Computed values

Crystal	Symmetry	System	Functional	Result	experiment
HfZrSnN (hafnium zirconium tin nitride)	P-6m2, hexagonal	neutral nitrogen-site vacancy (V_{N}), 32 atoms/cell	PBEsol	DOS near E_F (about ±0.4 eV) 0.463 states/eV per atom	-
Ta2CrB6 (tantalum chromium boride)	P6/mmm, hexagonal	neutral chromium-site vacancy (V_{Cr}), 36 atoms/cell	PBEsol	DOS near E_F (about ±0.4 eV) 0.353 states/eV per atom; spin polarisation in the vicinity of the Fermi level 12.47 %	-
fluorite-type platinum dialuminide	Fm-3m, cubic	bismuth-on-platinum substitution (Bi_{Pt}), 1/16 substitution	PBEsol	DOS near E_F (about ±0.4 eV) 0.363 states/eV per atom	-
U-Co-Pt-Sn compound U2CoPtSn	Pmc2_1, orthorhombic	-	rVV10	DOS near E_F (about ±0.4 eV) 2.044 states/eV per atom; spin polarisation in the vicinity of the Fermi level 62.43 %; largest single-site spin moment (m_max) 1.799 μB	-
Ti5P3 (titanium phosphide)	P6_3/mcm, hexagonal	neutral titanium-site vacancy (V_{Ti}) (8-fold site), 32 atoms/cell	HSEsol	DOS near E_F (about ±0.4 eV) 0.615 states/eV per atom	-
Pt-Cd-Ag compound PtCd2Ag2	Cm, monoclinic	-	r2SCAN+D3(BJ)	DOS near E_F (about ±0.4 eV) 0.296 states/eV per atom; mixing energy relative to PtAg4 and PtCd4 in the I4/m structure -60.81 meV/atom	-
Sc6PtCu5	Cmmm	neutral Pt-on-Cu antisite (site 1 of 3), 36-atom cell	PBEsol	DOS near E_F (about ±0.4 eV) 0.733 states/eV per atom	-
Mn3N2	P4/mmm	-	PBEsol	DOS near E_F (about ±0.4 eV) 0.647 states/eV per atom; largest single-site spin moment (m_max) 2.435 μB	Mn3N2 (I4/mmm): ordered moment = 3.4 μB (for Mn, 11 K, neutron powder diffraction)